According to r²SCAN, Sn3P4 (P-43m) (under biaxial strain of -0.8% in the (111) plane) has an onset of strong absorption (10 per μm) of 1.823 eV, a reflectance at 589 nm of 41.23 %, a refractive index at 589 nm of 4.402, an extinction coefficient at 589 nm of 0.881, a refractive index at 193 nm of 1.285 and an extinction coefficient at 193 nm of 2.580.

At the r²SCAN level, Cs2HfF4Cl2 (C2/m) shows an energy of formation of -3.3 eV/atom.

At the HSE03 level, NbPt3 (P2_1/m) shows a density of states within about 0.4 eV of the Fermi level of 0.367 states/eV per atom.

At the HSE06 level, UCoSn5 (P4/mmm) shows a calculated band gap of 0.0 eV.

At the PBEsol level, LiScSe2 (P3m1) shows a volume of 22 Å³/atom.

According to HSE06, In2ZrCl6 (P-31m) (1.5 GPa) has a calculated smallest direct gap of 2.614 eV.

According to PET-OMat-S (machine-learned potential), TiVWCo9 (R3m) has a bulk modulus of 211 GPa.

According to PBEsol, Ti2Co2SiGe (Pmc2_1) (Pmc21-ordered, unlike-pair fraction 25%) has an energy of formation of -0.8 eV/atom.

At the HSE06+BSE level, TlSeO2F (P21/m) (on the lattice of KSeO2F) shows a binding energy of the lowest direct exciton of 0.946 eV, an energy of the lowest bright exciton of 2.647 eV and a refractive index at 589 nm with excitons of 2.203.

At the HSE06 level, Fe6PtPdNi2 (P4mm) shows a volume of 13 Å³/atom.

At the optB88-vdW level, Ni3Au2Ga2 (C2/m) (on the lattice of Pd3Au2Ga2) shows a density of states within about 0.2 eV of the Fermi level of 0.613 states/eV per atom.

At the LDA level, ZrTiSe3Te (Cm) (4.5 GPa) shows a calculated band gap of 0.0 eV.

According to RPA@r2SCAN, GaSCl (P21/m) has an energy relative to the R3m structure of 36.33 meV/atom.

According to r²SCAN, SnBi2HfO6 (R3) has a mean electron mass of 0.66 m_e.

At the PBEsol level, Fe3Ir2PdNi6 (Pmm2) shows a net moment of 1.1 μB/atom.

According to r²SCAN, Ge3Si8C (P3m1) has a lattice constant a of 3.775 Å, a lattice constant c of 18.59 Å, a density of 3.289 g/cm³ and a mean distance to the nearest neighbour of 2.275 Å.

According to PBEsol, MgCoIrSn (F-43m) has a density of states within about 0.2 eV of the Fermi level of 0.470 states/eV per atom, a mean Fermi velocity of 3.966 10⁵ m/s, a spin polarisation near the Fermi level of 43.11 %, a largest spin moment on one atom of 0.373 μB, a magnetocrystalline anisotropy (positive for an easy axis) of 0.000 meV/atom and a magnetocrystalline anisotropy per volume (positive for an easy axis) of 0.000 MJ/m³.

At the HSE06 level, Nb3GaC2 (P6_3/mmc) (remark: without LO-TO splitting) shows a top optical phonon of 670 cm-1.

In the lab, unstrained CrN (Fm-3m) shows a volume of 8.92 Å³/atom (diffraction). According to MACE-MPA-0 (machine-learned potential), CrN (P63/mmc) (-1% uniaxial strain along [1-100]) has a volume of 8 Å³/atom.

At the SevenNet-0 (machine-learned potential) level, MnFe3S4 (P-42m) shows an energy of formation of -0.4 eV/atom.

At the rVV10 level, Pb4H6Cl10Si4 (P-1) (3 GPa) shows a volume of 21 Å³/atom.

According to PBEsol, Al5P4As (R-3m) has a volume of 16 Å³/atom.

According to HSE06, Au3Bi (Pmmn) has a density of states within about 0.2 eV of the Fermi level of 0.307 states/eV per atom.

According to PET-OMAD-S+D3(BJ) (machine-learned potential), YInS3 (Cmc2_1) has a lowest optical phonon at the zone centre (negative if imaginary) of 31.52 cm⁻¹.

At the HSE06 level, MgCdY6Al4 (P4/mmm) shows a density of states within about 0.4 eV of the Fermi level of 0.412 states/eV per atom.

According to PET-OMat-S (machine-learned potential), WRh2Al3 (P4/mmm) has a shear modulus (Hill average) of 77.82 GPa, a Young's modulus (Hill average) of 205.3 GPa, an elastic constant C11 of 271.0 GPa, an elastic constant C12 of 163.2 GPa, an elastic constant C13 of 150.3 GPa and an elastic constant C33 of 238.0 GPa.

At the HSE06 level, As2SbTe3 (P-3m1) shows a calculated band gap of 0.0 eV.

According to PET-OMat-S (machine-learned potential), Sc3Ni2Cd (P4/mmm) has a shear modulus (Hill average) of 39.04 GPa, a Young's modulus (Hill average) of 101.6 GPa, an elastic constant C11 of 139.2 GPa, an elastic constant C12 of 56.99 GPa, an elastic constant C13 of 65.59 GPa and an elastic constant C33 of 114.6 GPa.

At the MACE-MPA-0 (machine-learned potential) level, Ru2Cu7 (Immm) shows a shear modulus (Hill average) of 56.89 GPa, a Young's modulus (Hill average) of 151.6 GPa, a Poisson's ratio (Hill average) of 0.332, a longitudinal speed of sound in a polycrystal of 4.884 km/s, a transverse speed of sound in a polycrystal of 2.448 km/s and an elastic Debye temperature of 351.6 K.

At the SOGGA level, SrLi2Ag (Cmcm) shows a volume of 25 Å³/atom.

At the PBEsol level, Cd3STe2 (Imm2) shows an energy of formation of -0.4 eV/atom.

At the r2SCAN+D3(BJ) level, fcc Ar shows a volume of 37 Å³/atom.